DFT results

When Ni8La2P [Amm2] is calculated with r2SCAN, the atomic volume is 14.4 Å³ per atom. We ran r2SCAN+U on Mn4Ca5O10 [P-1] and found that its calculated density is 3.91 g/cm3. When Mg3Nb2O8 [R-3m] is calculated with PBE, the calculated density is 4.01 g/cm3, the decomposition energy (negative if stable) is 50 meV/atom and the cohesive energy of the solid is 6.03 eV/atom. We ran r2SCAN+U on ZnCoSe2O6 [C2] (species: H2O) and found that its energy release (−ΔE) on reactive uptake of H2O is 0.65 eV per molecule and its gravimetric H2O uptake in the first step is 9.5 %. We ran PBE on VBaLiS4 [I-4] and found that its ΔEf is -1.31 eV/atom. We ran r2SCAN+rVV10 on TlCuSe [Cmcm] and found that its atomic volume is 25.8 Å³ per atom. When Ba2ZnIrO6 [Fm-3m] is calculated with r2SCAN, the ΔEf is -2.00 eV/atom. We ran HSE06 on LiF [Fm-3m] and found that its theoretical band gap Eg is 11.52 eV. In the lab, LiF (Fm-3m) shows a band gap of 14.2 eV (single crystal, direct). We ran r2SCAN on SnMnIr2 [I4/mmm] and found that its atomic volume is 15.4 Å³ per atom. We ran PBE on ZnIn2Br4 [P21] and found that its calculated density is 3.82 g/cm3, its decomposition energy (negative if stable) is -9 meV/atom and its cohesive energy of the solid is 2.40 eV/atom. When TiHfBa2S6 [Cm] is calculated with HSE06, the theoretical Eg (direct) is 0.89 eV. We ran DD-r2SCANH with spin-orbit coupling on ScCuCs2Cl6 [Fm-3m] and found that its theoretical band gap Eg is 4.85 eV. We ran GW (G₀W₀@HSE06) on LaMoO4Br [P-1] (start: HSE06) and found that its theoretical band gap Eg is 4.85 eV. When copper disulfide [I-4] is calculated with the learned potential PET-MAD, at its own relaxed structure and not DFT's, the volume after relaxation with a machine learning potential is 22.95 Å³ per atom, the MLIP formation energy (MLIP-relaxed structures) is 0.010 eV/atom and the formation energy with respect to competing phases, with relaxations and energies from the same ML interatomic potential is 192 meV/atom. Measurements on CuS2 (P21) find a volume of 15.50 Å³/atom (293 K, diffraction). We ran PBE0 on lithium fluoroborate [I-4] and found that its theoretical band gap Eg is 11.03 eV. When BaRbPS4 [Pnma] is calculated with PBE0, the bandgap calculated with the PBE0 hybrid functional is 3.98 eV.